DFT results

## Ga2AsN [Cm, No. 8]
GGA-PBEsol results
ΔEf: -0.29 eV atom⁻¹

## WPt [P4/mmm, No. 123], -4.5% strain along the [110] axis, no transverse cell relaxation
GGA-PBE results
average distance from each atom to its closest neighbor: 2.677 Å
shortest bond length from Pt to its first coordination sphere: 2.677 Å
longest Pt–X distance (X = first-shell neighbor): 2.839 Å

## K3Sb2Cl9 [P321, No. 150], -3% equibiaxial strain in (0001)
r2SCAN meta-GGA results
volume: 31.0 A^3/atom

## Fe6PtPd5 [P4/mmm], -2.4% uniaxial strain along [100]
DFT-LDA results
density of states within about 0.4 eV of the Fermi energy: 0.838 states/eV per atom
spin polarization P close to the Fermi level: -49.30 %
largest on-site spin moment: 2.867 μB

## YLuP4C4 [P4/m]
GGA-PBEsol results
density of states within about 0.2 eV of the Fermi energy: 0.395 states/eV per atom

## Li2ZrN2 [P-3m1, No. 164], uniaxially strained by +1.5% along [11-20]
GGA-PBEsol results
a-axis length: 3.267 Å
c: 5.404 Å
calculated density: 4.388 g/cm^3
average distance from each atom to its closest neighbor: 2.099 Å
shortest bond length from Li to its first coordination sphere: 2.067 Å
longest Li–X distance (X = first-shell neighbor): 2.279 Å
experimental value: unstrained Li2ZrN2 (P-3m1): a = 3.285, c = 5.461 Å (powder diffraction)

## Nb2O5 [Pbam], at 10 GPa
PW91 results
remark: doubtful
effective mass of electrons: 0.61 m_0
experimental value: Nb2O5 (α): electron mass = 4 m_e (oxygen-deficient, n-type, Seebeck effect)

## ZnPb3 [Fm-3m, No. 225]
DFT-LDA results
volume: 26.3 A^3/atom